Computed values

## Fe5Co9NiSi5 [P21]
r2SCAN results
shear modulus G: 109 GPa
Young's modulus (Y): 280 GPa

## CrMn4Si2 [Ibam]
r2SCAN results
shear modulus G: 72 GPa
Young's modulus (Y): 170 GPa

## cerium oxide (Ce3O) [P4/nmm, no. 129]
PBEsol results
shear modulus G: 49 GPa
Young's modulus (Y): 120 GPa

## PbSnCl2F4 [Cm]
r²SCAN+rVV10 results
shear modulus G: 13 GPa
Young's modulus (Y): 35 GPa

## lithium mercury aluminum sulfide (Li2HgAl2S5) [C2, no. 5]
r2SCAN results
shear modulus G: 23 GPa
Young's modulus (Y): 59 GPa

## CuLi7Si4O12 [P1, no. 1]
r2SCAN results
shear modulus G: 50 GPa
Young's modulus (Y): 124 GPa

## silver cadmium oxide (Ag2CdO4) [Fd-3m, no. 227]
r2SCAN results
shear modulus G: 23 GPa
Young's modulus (Y): 65 GPa

## GaBaSbO [P63mc, no. 186]
r²SCAN+rVV10 results
shear modulus G: 29 GPa
Young's modulus (Y): 73 GPa

## bismuth niobium oxide (BiNb3O9) [P21/m, no. 11]
r2SCAN results
shear modulus G: 75 GPa
Young's modulus (Y): 186 GPa

## TiRh3Ga2 intermetallic [P-3m1, no. 164]
r2SCAN results
shear modulus G: 38 GPa
Young's modulus (Y): 107 GPa

## calcium ruthenium oxide (Ca3RuO6) [R-3, no. 148]
r2SCAN results
shear modulus G: 45 GPa
Young's modulus (Y): 118 GPa

## zinc iron titanium oxide (Zn11Fe6Ti6O32) [R-3m, no. 166]
r²SCAN+U results
shear modulus G: 66 GPa
Young's modulus (Y): 175 GPa

## nickel zinc germanide (Ni2ZnGe3) [P-4m2, no. 115]
r2SCAN results
shear modulus G: 41 GPa
Young's modulus (Y): 112 GPa

## Al2Ru2CaSrB [I4mm, no. 107]
r2SCAN results
shear modulus G: 50 GPa
Young's modulus (Y): 118 GPa

## zirconium tantalum carbide (Zr2TaC2) [C2/c, no. 15]
r2SCAN results
shear modulus G: 130 GPa
Young's modulus (Y): 318 GPa

## RbZn2VMoO8 [C2/c]
r2SCAN results
shear modulus G: 8 GPa
Young's modulus (Y): 23 GPa

## manganese(II) phosphate (Mn3(PO4)2) [P21/c, no. 14]
r²SCAN+U results
shear modulus G: 38 GPa
Young's modulus (Y): 99 GPa

## zinc scandium gallium oxide (ZnScGaO4) [P2/m, no. 10]
r2SCAN results
shear modulus G: 67 GPa
Young's modulus (Y): 178 GPa

## ReCoP [Pnma]
r2SCAN results
shear modulus G: 136 GPa
Young's modulus (Y): 352 GPa

## silver arsenide (Ag3As) [Pmmn, no. 59]
r2SCAN results
shear modulus G: 20 GPa
Young's modulus (Y): 55 GPa

## CaMnO3 [Pnma]
r²SCAN+U results
shear modulus G: 114 GPa
Young's modulus (Y): 287 GPa

## ε-ditungsten carbide
r2SCAN results
shear modulus G: 176 GPa
Young's modulus (Y): 454 GPa
experiment: Young's modulus 444 GPa (polycrystal, extrapolated to zero porosity from the density dependence)

## vanadium tungsten carbide (V3WC3) [I-43m, no. 217]
r2SCAN results
shear modulus G: 181 GPa
Young's modulus (Y): 444 GPa

## TiGa5Sc3ZnO15 [C2/m, no. 12]
r2SCAN results
shear modulus G: 67 GPa
Young's modulus (Y): 177 GPa

## Co12Al11P [C2/m]
r2SCAN results
shear modulus G: 124 GPa
Young's modulus (Y): 305 GPa

## PbCu4Au3O12 [Cmmm]
r2SCAN results
shear modulus G: 58 GPa
Young's modulus (Y): 156 GPa

## sodium thallium silver sulfide (NaTl5Ag4S10) [I-4, no. 82]
r²SCAN+rVV10 results
shear modulus G: 11 GPa
Young's modulus (Y): 30 GPa

## Ta40ScSb8Se8 [C2, no. 5]
r2SCAN results
shear modulus G: 34 GPa
Young's modulus (Y): 90 GPa

## antiperovskite ZnNi3C
r2SCAN results
shear modulus G: 60 GPa
Young's modulus (Y): 166 GPa

## cubic MoBaO3
r2SCAN results
shear modulus G: 96 GPa
Young's modulus (Y): 245 GPa
experiment: shear modulus 94 GPa (cubic perovskite)

## AcCuAs2 [P21/m]
r²SCAN+rVV10 results
shear modulus G: 45 GPa
Young's modulus (Y): 115 GPa

## zinc titanium nitride (ZnTiN2) [Cm, no. 8]
r²SCAN+rVV10 results
shear modulus G: 58 GPa
Young's modulus (Y): 157 GPa